Q: What does DFT-PBEsol give for CuRuF6 (P-31c) (remark: without LO-TO splitting)?
A: The highest-frequency Γ mode without LO–TO splitting is 609 cm-1.

Q: What does optB86b-vdW give for Al4InN2As3 (I-4m2)?
A: The formation energy per atom is -0.48 eV per atom.

Q: What does rev-vdW-DF2 give for SnGeO3 (P2_1/m) (remark: doubtful: it relaxed to a cell whose proportions differ from the given one's by over 8%)?
A: The theoretical bandgap is 1.36 eV.

Task: estimate the MACE-MPA-0 (machine-learned potential) result for Pd2BaTe4 (P2_1/m).
Answer: min. optical phonon freq. at Γ (imag. as negative) 27.12 cm-1

Q: What does hybrid DFT (HSE06) give for HfAg3F7 (Cm)?
A: The theoretical min. direct gap is 3.466 eV.

Q: What does DFT-PBEsol give for Al2ScLaO6 (Imm2) (-0.8% isotropic strain within the (001) plane)?
A: The atomic volume is 10.1 Å^3/atom.

Task: estimate the DFT (r2SCAN) result for CoV2Ti (Immm).
Answer: atomic volume 13.1 Å^3/atom

Task: estimate the r2SCAN+rVV10 result for TiSnSSe3 (Pm).
Answer: ρ_calc 5.052 g cm⁻³, average nearest-neighbor distance 2.550 angstrom, unit-cell parameter a 6.069 angstrom, unit-cell parameter b 3.631 angstrom, lattice constant c 6.498 angstrom and β (conventional cell) 90.99 deg

Task: estimate the AM05 result for LaAuO2 (Pnnm).
Answer: theoretical min. direct gap 2.202 eV

Task: estimate the DFT (r2SCAN) result for a sheet of ordered W0.5Mo0.5S1.5Te0.5.
Answer: unit-cell parameter a 3.270 angstrom, unit-cell parameter b 5.639 angstrom, average nearest-neighbor distance 2.456 angstrom, vertical distance between the top and bottom atoms 3.489 angstrom, minimum distance from S to its nearest neighbors 2.395 angstrom and d_max from S to its first coordination shell 2.429 angstrom

Task: estimate the DFT (r2SCAN) result for ordered Mg0.8Zn0.2Se0.2Te0.8 (Cm) (+1.5% isotropic strain within the (001) plane).
Answer: ΔE vs. the undeformed cell 2.435 meV/atom and mean biaxial stress (tension positive) 0.828 GPa

Task: estimate the DFT-PBEsol result for Mo3PtS4Te4 (R3m).
Answer: formation energy per atom -0.52 eV per atom

Q: What does WC give for Heusler MnCo2Si (Fm-3m) (-0.8% biaxial strain in the (001) plane)?
A: The theoretical bandgap is 0.00 eV.
Experimentally, unstrained MnCo2Si (full-Heusler, Fm-3m) has a band gap of 0 eV (metallic, no gap).

Q: What does rSCAN give for Nb3W3Ga2 (R32) (+0.5% biaxial strain in the (11-20) plane)?
A: The density of states within about 0.2 eV of the Fermi energy is 0.961 states/eV per atom.

Q: What does hybrid DFT (HSE06) give for ordered In0.25Ga0.5Al0.25P (P-42m)?
A: The theoretical min. direct gap is 2.250 eV.

Task: estimate the MS1 result for Hf3SSe3Te2 (Cm) (uniaxial [010] strain of -2.25%).
Answer: density of states within about 0.2 eV of the Fermi energy 0.116 states/eV per atom

Task: estimate the DFT (r2SCAN) result for SnInAu2 (P4/mmm) (remark: without LO-TO splitting).
Answer: highest-frequency Γ mode without LO–TO splitting 169 cm-1

Task: estimate the SevenNet-l3i5 (machine-learned potential) result for Fe3Au8 (C2/m) (on the lattice of Fe3Pd8).
Answer: modulus of rigidity (Hill average) 39.71 GPa, Young's modulus (Voigt–Reuss–Hill average) 114.4 GPa, Voigt-Reuss-Hill Poisson ratio ν_VRH 0.440, polycrystalline longitudinal sound velocity 4.550 km/s, transverse sound velocity vt of the polycrystalline aggregate 1.486 km/s and Debye temperature derived from elastic moduli 205.8 K

Task: estimate the r2SCAN+D3(BJ) result for Se2S (C2) (remark: doubtful).
Answer: electron effective mass 0.33 m_0

Q: What does WC give for rock-salt SnSe (Fm-3m)?
A: The atomic volume is 26.2 Å^3/atom.
As measured, SnSe (Fm-3m) has a volume of 27.27 Å³/atom (diffraction).

Q: What does optPBE-vdW give for VTe2 (vanadium ditelluride) (R3m) (at 1 GPa)?
A: The net spin moment is 0.30 μ_B/atom.

Q: What does PBEsol+DMFT give for Mn6O (P-31m) ([11-20] axis strained by -2.25%, remaining dimensions unchanged)?
A: The theoretical bandgap is 0.00 eV.

Q: What does hybrid DFT (HSE06) give for Zr2HfGaN4 (P2/m) (in the unit cell of ScHfZr2N4)?
A: The density of states within about 0.2 eV of the Fermi energy is 0.260 states/eV per atom.

Q: What does GW (G0W0 from r2SCAN) give for C5H4As2O3Se2 (P-1) (at 2 GPa)?
A: The theoretical min. direct gap is 2.781 eV.